Computed values

chalcopyrite AgGaS2 (space group I-42d) was studied in DFT-LDA (remark: without LO-TO splitting), where its ω_max(Γ) equals 362 cm⁻¹. When it is measured, the highest zone-centre phonon is 368 cm⁻¹ (a transverse E mode).

Ti2Ga (space group P63/mmc) was studied in r2SCAN+D4, where its cell length a equals 4.508 Å and its c equals 5.450 Å. Experimentally, Ti2Ga (P63/mmc) has a = 4.51, c = 5.5 Å (Ni2In type, approximate composition, X-ray diffraction).

Within BLYP, KSb5S8 (space group Pc, #7) (remark: it relaxed far from the starting structure) is found to have a computed bandgap of 1.7 eV. Measurements on it find an optical gap of 1.82 eV (crystalline).

rock-salt magnesium monoxide was studied in vdW-DF2, where its computed bandgap equals 4.6 eV. Measurements on MgO (Fm-3m) find a band gap of 7.83 eV.